DFT results

TASK run on Sb₂S₂Se (No. 12), neutral Se-site vacancy (VSe), 30-atom cell finished: calculated maximum gap around the Fermi energy = 0.972 eV, calculated E_gap (HOMO-LUMO) = 0.972 eV; vs experimental value: Sb2S2Se (alloy, Pnma): band gap 1.42 eV (film, optical transmission)
revPBE0 run on Cd3HgZn2Se6 (Cm) finished: calculated maximum gap around the Fermi energy = 2.221 eV, calculated E_gap (HOMO-LUMO) = 2.221 eV